Simulation summary

compound; symmetry; system; measured; method; remark; result
HgLi₂S₂; P-4m2; -; -; r2SCAN; -; volume 19.7 Å³ per atom
Mn2CoSb; F-43m; -; -; r2SCAN; -; "density 8.36 g/cm³; cohesive energy 3.41 eV/atom; states at Fermi level 0.43 per eV per atom"
TcTiMn₂O₆; P-1; -; -; r2SCAN+U; -; formation energy -2.34 eV per atom
Co₆Mn; R-3; -; -; r2SCAN; -; formation energy 0.01 eV per atom
Ba2NiSbO6; R-3m; -; -; r2SCAN+U; -; net magnetic moment 0.00 μB per atom
Be₂Cs₂O₃; P6/mmm; -; -; r2SCAN; -; formation energy -2.19 eV per atom
SbSI₃Cl₆; R-3m; -; -; r2SCAN+D4; -; "density 3.49 g/cm³; energy above competing phases 144 meV/atom"
beta-Sr₂GeN₂; -; -; Sr2GeN2 (P42/mbc): volume = 18.74 Å³/atom (diffraction); r2SCAN+rVV10; -; volume 18.5 Å³ per atom
InCd₂LiTe₄; I-42m; -; -; DD-r2SCANH with spin-orbit coupling; -; calculated band gap 2.07 eV
PaCsSe₃; Pm-3m; -; -; r2SCAN; -; volume 33.7 Å³ per atom
Pt₂W₃Ta₁₁Se₂; P4mm; -; -; r2SCAN+rVV10; -; "density 16.28 g/cm³; energy above competing phases 61 meV/atom; cohesive energy 7.83 eV/atom; states at Fermi level 0.60 per eV per atom"
Ba₃B₂O₆; R-3c; -; -; r2SCAN; -; "density 4.98 g/cm³; energy above competing phases 7 meV/atom; cohesive energy 6.25 eV/atom"
SnLi₂S₃; C2/m; -; -; HSEsol; -; formation energy -1.01 eV per atom
AgBiS2; P-31m; -; AgBiS2 (P-3m1): volume = 22.79 Å³/atom (diffraction); r2SCAN+D4; -; volume 22.2 Å³ per atom
hilgardite-1A (Ca₂B₅O₉Cl·H₂O); P1; -; density = 2.72 g/cm³ (parahilgardite, calculated from X-ray cell); r2SCAN; -; "density 2.68 g/cm³; energy above competing phases -3 meV/atom; cohesive energy 6.05 eV/atom"
ZrTiTe; P4/nmm; -; -; r2SCAN+rVV10; -; volume 23.2 Å³ per atom
GdNa₃F₆; P2₁/c; -; -; r2SCAN+rVV10; the magnetic order is undecided; net magnetic moment 0.70 μB per atom
CoLiRb₂Br₆; P-3m1; -; -; r2SCAN+rVV10; -; "density 4.24 g/cm³; energy above competing phases 5 meV/atom; cohesive energy 3.08 eV/atom"
Fe3Si; Pm-3m; double counting: fixed, kelvin: 1200; Fe3Si (Fm-3m): band gap = 0 eV (metallic, no gap); PBEsol+DMFT at 1200 K with a fixed double counting, paramagnetic; -; "paramagnet's gap by DMFT 0.0 eV; mass enhancement by DMFT 2.6; electronic heat capacity coefficient γ by DMFT, per formula unit 66.5 mJ/(mol K²); paramagnet's largest lasting local moment along one axis by DMFT 1.6 μB; largest instantaneous local moment along one axis by DMFT 2.17 μB"
ZrFeIr3Pt; I4/mmm; -; -; r2SCAN; -; formation energy -0.62 eV per atom
TiCuF₆; P-1; -; -; r2SCAN; -; net magnetic moment 0.00 μB per atom
CeLiFr₂F₆; Fm-3m; -; -; r2SCAN+U; -; formation energy -3.51 eV per atom
VYO₄; I4₁/amd; element: Li; -; r2SCAN; -; "largest strain on filling it with Li 2.4 %; mean voltage of filling it with Li 1.31 V; capacity on filling it with Li 127 mAh/g"
Mn₃Ge; Pm-3n; -; "Mn3Ge (D0_19, P63/mmc): ordered moment = 2.4 μB (for Mn, 77 K, composition Mn3.4Ge); Mn3Ge (D0_22, I4/mmm): saturation magnetisation = 0.09 T (298 K)"; r2SCAN; the magnetic order is undecided; "largest atomic moment 3.28 μB; magnetisation 0.00 T; size of the spin polarisation at Fermi level 0.0 %; lead of parallel spins over the best other order -87 meV per magnetic atom"
BaNi₃V₂O₁₀H₂; R-3m; -; -; r2SCAN; -; largest atomic moment 1.61 μB
Ti₂ZrN₃I₃; Pmmn; -; -; HSE06; -; calculated band gap 1.06 eV
OsTiSi; Ima2; -; -; PBE; -; "density 10.20 g/cm³; energy above competing phases -118 meV/atom; cohesive energy 6.86 eV/atom; states at Fermi level 0.32 per eV per atom"
Fr3Sb2Cl9; P-6m2; -; -; r2SCAN+rVV10; -; formation energy -1.64 eV per atom
Ba6MnHg2Ge; P4/nmm; -; -; r2SCAN; -; volume 43.4 Å³ per atom
MnCoBaS₄; I-4; -; -; r2SCAN; -; "density 4.04 g/cm³; cohesive energy 4.25 eV/atom"
SnPtTe; Pca2₁; -; -; r2SCAN+rVV10; -; calculated least direct gap 0.23 eV
CoVGe; Pnma; non-spin-polarized; -; r2SCAN; -; "density 8.03 g/cm³; cohesive energy 4.66 eV/atom; states at Fermi level 0.35 per eV per atom"